Calculations on Y3Sc3FeP2 (space group Amm2) with PET-OMat-S (machine-learned potential) yield an average volume per atom of 21.1 Å^3/atom.

Calculations on ScInN2 (space group P4/mmm) with r2SCAN yield an average volume per atom of 12.0 Å^3/atom.

Calculations on an isolated sheet of WMo2S6 (space group Cm) (4 layers) with PBE+D3(BJ) (remark: doubtful) yield an electron affinity (EA) of 4.14 eV.

With PBEsol, we obtain for the (100) facet of AgCuSn (space group I4/mmm) (8.2 Å film) a surface energy of 0.96 J/m2.

With LDA, we obtain for the (110) surface of MnFe2Co (space group P4mm) (3.9 Å film) a calculated energy band gap of 0.00 eV.

With PBEsol, we obtain for the (100) facet of WMoN2 (space group Imm2) (4.3 Å film) a WF of 4.31 eV.

With PBE, we obtain for a neutral Sb-on-Co antisite in CoSb3 (space group Im-3) (32-atom cell, Sb-rich) an E_form of 2.83 eV.

Experiment gives GaTe0.5Se0.5 (alloy, monoclinic, C2/m) a band gap of 1.8 eV (nanostructure, photoluminescence). With PBE+D3(BJ), we obtain for I substituting for Te in Ga2TeSe (space group R3m) (under -1% of biaxial strain in the (0001) plane (on the ordered crystal's own axes), 1 in 7) a calculated widest band gap in the vicinity of the Fermi level of 0.434 eV and a calculated E_LUMO − E_HOMO of 0.000 eV.

Experiment gives PbTe (cubic, Fm-3m) an electron affinity of 4.6 eV (298 K). Calculations on the (110) facet of rock salt PbTe (space group Fm-3m) (13.9 Å film) with r2SCAN yield an electron affinity (EA) of 3.86 eV.

Calculations on chlorine replacing selenium (ClSe) in Mg4SeTe3 (space group P-4m2) (1 in 4) with PBEsol+D3(BJ) yield a substitution energy of 0.75 eV.

As measured, MgO (Fm-3m) has an ionisation energy of 6.7 eV (MIES). Calculations on the (001) facet of MgO (8.3 Å film) with r2SCAN yield a VBM depth below vacuum of 5.45 eV.

With PBE+D3(BJ)+SOC, we obtain for an isolated sheet of CuI (space group P3m1) (1 layer) a harmonic mean of the directional hole effective masses of 0.435 m_e.

Calculations on ZnCuAl4O8 (space group F-43m) with PBEsol yield a ρ of 4.569 g/cm³, an average distance from each atom to its closest neighbor of 1.921 angstrom, a lattice parameter a of 8.095 angstrom, a Cu–neighbour distance averaged over the 4 closest atoms of 1.951 angstrom and a Zn–neighbour distance averaged over the 4 closest atoms of 1.948 angstrom.

When bulk ZnO (P63mc) is measured, the band gap is 3.2 eV (300 K). Calculations on the (10-10) surface of wurtzite ZnO (space group P63mc) (11.4 Å film) with HSE06@PBE yield a calculated energy band gap of 2.50 eV.

With MS2, we obtain for Mn2CoCuSb2 (space group P-4m2) a calculated energy band gap of 0.00 eV.

Calculations on a neutral vacant gallium site (VGa) in GaSb (space group P3m1) (36-atom cell, Sb-rich) with PBEsol (remark: doubtful) yield an E_form of 1.60 eV.